Computed values

Crystal, Symmetry, Case, Functional, V/N [A^3/atom], experiment
tetragonal V9As, P4/m, -, GGA-PBEsol, 13.0, -
YIn, P4/mmm, no spin, r²SCAN, 26.4, YIn (Pm-3m): volume 27.65 Å³/atom (diffraction)
tetragonal KGdF4, P4/mmm, -, r²SCAN, 15.7, -
orthorhombic AlSiO2(PO4), I222, -, GGA-PBE, 19.5, -
trigonal BiAlIrO6, P312, -, HSE, 12.1, -
monoclinic Fe2OF3, C2/m, -, r2SCAN+U, 12.4, -
tetragonal Ba2Cr3O4Cl2, I4/mmm, -, r²SCAN, 20.0, -
trigonal FeCrSeO6, P312, -, r2SCAN+U, 9.9, -
ZrGeTe, P4/nmm, -, r²SCAN, 23.9, volume 21.42 Å³/atom (diffraction)
triclinic Si2H6BrCl, P-1, -, r2SCAN+D4, 16.9, -
orthorhombic Si(NH3)H3I, Pmn21, -, PBE+D3, 13.5, -
tetragonal Sc2Ni, I4/mcm, -, GGA-PBE, 19.2, -